| Formula | Symmetry | System | experimental value | Functional | Remark | Result |
|---|---|---|---|---|---|---|
| Ti2SiMoC4 | P3m1 | - | - | HSE06 hybrid DFT | - | softest optical mode frequency at q = 0 (negative if unstable) 79.04 cm^-1 |
| BiVCl6 | R-3 | under uniaxial strain of +1% in the [0001] direction | - | SevenNet-0 (machine-learned potential) | - | atomic volume 27.0 Å^3/atom |
| BaSrAg2PSb | Imm2 | - | - | DFT-LDA | doubtful: it includes the strain energy of another functional's geometry | E_f -0.77 eV/atom |
| PbZn4S3Se2 | I-4m2 | - | - | DD-r²SCANH | - | calculated bandgap energy 1.82 eV |
| Zn2Ga3AlO8 | R-3m | - | - | revTPSS | - | conduction-band effective mass 0.25 m0 |
| TiNi6Ge6 | P6/mmm | - | - | r2SCAN meta-GGA | - | DOS within ~0.4 eV of EF 0.558 states/eV per atom; spin polarization ratio near the Fermi energy -3.66 %; max. atomic spin moment ms 0.708 Bohr magnetons |
| NbIrSi | F-43m | - | - | DFT (PBEsol) | - | conduction-band effective mass 0.19 m0 |
| Pb3MgS4 | P4/mmm | biaxially strained by +1% in the (001) plane | - | MACE-MPA-0 (machine-learned potential) | - | atomic volume 25.7 Å^3/atom |
| FePd4Ni4 | C2/m | +2% biaxial strain in the (100) plane | - | DFT (PBEsol) | - | distance from iron to the furthest atom in its first coordination sphere 2.718 Å; (100) out-of-plane strain -1.428 % |
| Nb3TeBr7 | P3m1 | - | - | r²SCAN+D3(BJ) | - | atomic volume 27.2 Å^3/atom |
| Ru2B3 | P6_3/mmc | P = 10 GPa | Ru2B3 (P63/mmc) at ambient pressure: volume = 9.36 Å³/atom (diffraction) | DFT (PBEsol) | - | atomic volume 9.0 Å^3/atom |
| RuCoCuAl | P4mm | applied [001]–[110] shear of +2.25% | - | rev-vdW-DF2 | - | total magnetic moment per atom 0.37 μB per atom |
| PtHgF6 | R-3 | under uniaxial strain of -0.8% in the [0001] direction | - | HSE06 hybrid DFT | - | atomic volume 15.1 Å^3/atom |
| C10H6Se2 | P-1 | biaxially strained by -1% in the (001) plane | - | HSEsol | - | calculated bandgap energy 3.02 eV |
| TaTiMoPd | P4mm | - | - | PET-MAD-S 1.6 (machine-learned potential) | - | atomic volume 16.2 Å^3/atom |
| TaNbZn4Tl2 | P4/mmm | biaxially strained by -0.5% in the (110) plane | - | PET-OMat-S (machine-learned potential) | - | energy difference ΔE with respect to the unstrained lattice 0.520 meV atom⁻¹; mean in-plane normal stress in the tension-positive convention -0.969 GPa |
| Ge2Sn2STe3 | P4mm | - | - | HSE06 hybrid DFT | - | calculated direct gap Eg,dir 0.632 eV; median of the energy distribution of optical transitions 1.862 eV |
| Ag2VPO6 | C2/m | biaxially strained by +2% in the (100) plane, cell otherwise fixed | - | r2SCAN meta-GGA | doubtful | hole eff. mass (directional harmonic avg.) 4.240 m0 |
| V2Re2C3 | C2/m | - | - | MS2 | doubtful: it includes the strain energy of another functional's geometry | E_f -0.06 eV/atom |
| HfPdAu | I4mm | - | - | RPA@PBEsol | doubtful: it includes the strain energy of another functional's geometry | E_f -0.80 eV/atom |
| Sb2SeS2 | - | ultrathin sheet, isotropic in-plane strain of +1.5% | - | DFT (PBEsol) | - | VBM depth below vacuum 5.23 eV |
| MgHg3S4 | R3m | biaxially strained by +4.5% in the (11-20) plane | - | r2SCAN meta-GGA | - | atomic volume 26.4 Å^3/atom |
| alpha-quartz GeO2 | - | under uniaxial strain of -0.75% in the [1-100] direction | unstrained GeO2 (P3221): volume = 13.53 Å³/atom (diffraction) | HSE06 hybrid DFT | - | atomic volume 14.0 Å^3/atom |
| SrCuSeF | P4/nmm | biaxially strained by +0.75% in the (001) plane | - | RS-DDH | - | onset energy of strong light absorption (abs. coeff. 10/μm) 3.568 eV; spectral reflectance at 589 nm 16.94 %; real refractive index (589 nm) 2.399; k (589 nm) 0.000; real refractive index (193 nm) 2.157; k (193 nm) 1.212 |
| La2AgPb | Fm-3m | - | - | r²SCAN+rVV10 | - | calculated bandgap energy 0.00 eV |
| C28H20N2O2S2 | P2_1/c | P = 2 GPa | - | DD-r²SCANH | - | calculated bandgap energy 2.31 eV |
| Ti2SnSe6 | C2/m | - | - | rev-vdW-DF2 | - | DOS within ~0.2 eV of EF 0.341 states/eV per atom |
| MgTe | Fm-3m | under uniaxial strain of +0.5% in the [001] direction | unstrained MgTe (hexagonal, P63mc): density = 3.86 g/cm³ | HSE06 hybrid DFT | - | density ρ 4.839 g/cm^3; average nearest-neighbor distance ⟨dNN⟩ 2.959 Å; shortest Te–neighbor distance in the first coordination shell 2.959 Å; distance from tellurium to the furthest atom in its first coordination sphere 2.977 Å; mean ε_trans -0.110 % |
| Co3RhAl4 | Im-3m | - | - | r2SCAN meta-GGA | - | E_f -0.69 eV/atom |
| Sr2InBi5 | Cmmm | - | - | HSE06 hybrid DFT | - | calculated bandgap energy 0.00 eV |
| Ca2Co2Cu | Immm | - | - | PBEsol+DMFT | - | largest long-lived d-shell local moment in the paramagnetic state 0.716 Bohr magnetons; instantaneous d-shell moment (maximum over sites) 1.460 Bohr magnetons; quasiparticle mass enhancement 2.112 |
| CaSbAsO6 | P312 | - | - | r2SCAN meta-GGA | - | calculated direct gap Eg,dir 4.139 eV |